Computed values

Compound & Space group & Case & Theory & Remark & Result & experimental value \\
\hline
Sn$_2$Pd & Fm$\bar{3}$m & - & DFT (PBEsol) & - & mean atomic volume 22.3 Å^3/atom & Sn2Pd (I41/acd): volume 21.37 Å³/atom (diffraction) \\
Ta2TeO8 & P21/c & - & DFT (r2SCAN) & - & magnetic moment 0.00 Bohr magnetons per atom & - \\
Tl2Al2W3MoO16 & P3m1 & - & hybrid DFT (HSE06) & - & calculated band gap with SOC 5.13 eV & - \\
Y$_4$K$_2$C$_6$Te$_5$ & P$\bar{3}$m1 & - & r²SCAN+rVV10 & - & compression modulus 70 GPa & - \\
Al$_2$HgTe$_4$ & Pmn2$_1$ & - & DFT (r2SCAN) & - & formation enthalpy -0.47 eV/atom & - \\
InPtZr & F$\bar{4}$3m & V$_{In}^{0}$, In-rich & DFT (r2SCAN) & - & formation energy E$_f$ 2.50 eV & - \\
BaCaH4 & P4/nmm & - & DFT (r2SCAN) & - & shear modulus 26 GPa; Young's modulus (Y) 63 GPa & - \\
B$_3$AsO$_6$ & P2$_1$3 & - & r²SCAN+rVV10 & - & compression modulus 5 GPa & - \\
Sn5O6 & P2/c & - & r²SCAN+rVV10 & - & calculated energy gap 0.84 eV & - \\
Ni$_2$CoSc$_2$Si & Cmcm & - & RPBE & - & nitrogen adsorption energy calculated with the RPBE functional -1.07 eV & - \\
Sc7Te10 & P21/m & - & r²SCAN+rVV10 & - & formation enthalpy -1.40 eV/atom & - \\
weberite calcium pyroantimonate & - & - & DFT (r2SCAN) & - & crystal density 5.17 g cm⁻³; E$_{compound}$ − E$_{competing}$ phases -81 meV per atom; cohesive energy per atom 5.01 eV/atom & - \\
InFe$_{15}$GdSi$_{15}$O$_{48}$ & P1 & - & r²SCAN+U & the magnetic order is undecided & maximum local magnetic moment 6.80 Bohr magnetons; μ_0M_s 0.06 T; E(lowest non-FM order) − E(FM) -1 meV per magnetic atom & - \\
K$_2$SbOF$_5$ & P2$_1$/m & (1 0 $\bar{1}$) face & DFT (r2SCAN) & - & surface energy γ 0.18 J m-2 & - \\
TmIrGa & Pnma & - & DFT (r2SCAN) & 4f moments left out & magnetic moment 0.00 Bohr magnetons per atom & - \\
Nb$_4$Li$_2$O$_{11}$ & C2/c & - & hybrid DFT (HSE06) & - & calculated direct band gap 4.43 eV; calculated band gap with SOC 4.19 eV; crystal density 4.59 g cm⁻³; E$_{compound}$ − E$_{competing}$ phases 41 meV per atom & - \\